Simulation summary

According to PBE+D3(BJ), ordered W0.5Mo0.5S2 (#187) (ε_[1-100] = +1%, uniaxial) has a lowest optical phonon at the zone centre (negative if imaginary) of 32.12 cm⁻¹, a mean electronic relative permittivity of 12.22 and a long-wavelength refractive index (mean over directions) of 3.496. According to r2SCAN meta-GGA, Na2SrV2O7 (#139) has a net magnetic moment of 0.00 μB/atom. According to optB88-vdW, ordered TiS0.5Se1.5 (#156) (remark: without LO-TO splitting) has a highest zone-center phonon frequency of 343 cm-1. At the DFT (PBE) level, galena (lead monosulfide) ((001)-plane biaxial strain: -1.5%) shows a volume of 26.3 Å³/atom. Experiment gives unstrained PbS (Fm-3m) a volume of 25.86 Å³/atom (120 K, diffraction).